Simulation summary

LaRu₂Ga₂B (lanthanum ruthenium gallium boride) (space group #123) / PBEsol / calculated band gap 0.00 eV
TaRuNiAl (space group F-43m) / rMS-RPBEl / volume 14.0 Å³ per atom
CaMo₂O₄ (calcium molybdenum oxide) (space group #141) / LDA / largest spin moment on one atom 1.412 μB
Ag₂Cu₂TiS₄ (silver copper titanium sulfide) (space group #121) / HSE06 (remark: without LO-TO splitting) / top optical phonon 427 cm⁻¹
wolframite-type InVO₄, -3% biaxial strain in the (001) plane / MACE-MPA-0 (machine-learned potential) / volume 11.1 Å³ per atom [measured: unstrained InVO4 (Cmcm): volume = 13.53 Å³/atom (diffraction)]
NiO (space group Cmcm) / SCAN+rVV10 / largest spin moment on one atom 1.599 μB [measured: NiO (rocksalt (cubic), antiferromagnetic, Fm-3m): ordered moment = 1.77 μB (for Ni)]
ZnTe (space group P42/mnm) / PBEsol (remark: doubtful: two programs disagree under PBEsol) / lowest optical phonon at the zone centre (negative if imaginary) 11.39 cm⁻¹
Na3Hg2In3Te8 (space group P-4) / LDA / hole mass (harmonic mean over directions) 0.213 m_e
C54-TiSi₂, +2% biaxial strain in the (010) plane, other dimensions held / MACE-MPA-0 (machine-learned potential) / energy relative to the unstrained cell 13.05 meV/atom / mean in-plane stress, positive in tension 7.066 GPa
Ag₄S₃O₃ (space group #1) / r2SCAN / volume 16.8 Å³ per atom
Cs3Cl2Br (space group P-3m1) / r2SCAN0 / calculated band gap 6.64 eV
GaNbO₄ (gallium niobium oxide) (space group #82) / PET-MAD-S 1.6 (machine-learned potential) (remark: without LO-TO splitting) / top optical phonon 998 cm⁻¹
LaZnAl (space group Imm2) / PET-MAD-S 1.6 (machine-learned potential) / volume 23.2 Å³ per atom
Ag₃AuSe₂ (silver gold selenide) (space group #155), +2% uniaxial strain along [11-20] / r2SCAN / calculated smallest direct gap 0.657 eV [measured: unstrained Ag3AuSe2 (I4132): band gap = 0.9 eV (powder, diffuse reflectance)]
CsYTeSe (space group #160) / LDA / calculated smallest direct gap 1.654 eV
Ca-Ag-In compound Ca₂AgIn (space group #123) / PBEsol (remark: doubtful) / mean Fermi velocity 4.923 10⁵ m/s